| crystal | symmetry | case | theory | remark | average volume per atom [A^3/atom] | lab value |
|---|---|---|---|---|---|---|
| ZrSe2 | P-3m1 | - | GFN1-xTB (tight binding) | doubtful: it relaxed to a cell whose proportions differ from the given one's by over 8% | 24.4 | - |
| fcc Li | - | - | LDA | - | 18.4 | volume 21.35 Å³/atom (diffraction) |
| PtNiCo2Fe2 | P4mm | 1/1 superlattice | PBEsol | - | 11.6 | - |
| In6AsPSb4 | P3m1 | 1/1 superlattice | WC | - | 32.5 | - |
| PdTeSe | P3m1 | - | SevenNet-l3i5 (machine-learned potential) | - | 22.9 | - |
| Li2SrTaNbO7 | I4mm | 1 + 1 superlattice | SevenNet-0 (machine-learned potential) | - | 12.3 | - |
| HfZrS2TeSe | Pm | 1 + 1 superlattice | PBE+D3(BJ) | - | 24.7 | - |
| ordered Ta0.5Nb0.5Sb2 | P2/m | 1/1 superlattice | WC | - | 22.6 | - |
| ordered Al0.5Ga0.5N | P3m1 | 2/2 superlattice | PET-OMat-S (machine-learned potential) | - | 11.2 | - |
| SnGeSeTe | P4mm | - | PBEsol | - | 27.0 | - |
| SnZrHfSiO8 | I-4m2 | 1/1 superlattice | PBE | - | 12.3 | - |
| Cs2SnBr3Cl3 | R-3m | 2 + 2 superlattice | r²SCAN | - | 34.5 | - |
| Al2Co4WTi | P4/mmm | 2/2 superlattice | PBE | - | 12.7 | - |
| antiperovskite GaMn3C | Pm-3m | - | LDA | - | 10.4 | volume 11.83 Å³/atom (diffraction) |
| GaInNAs | Pm | 1/1 superlattice | PBEsol | - | 18.8 | - |
| W2Al | Fmmm | - | PET-OMat-S (machine-learned potential) | - | 15.8 | - |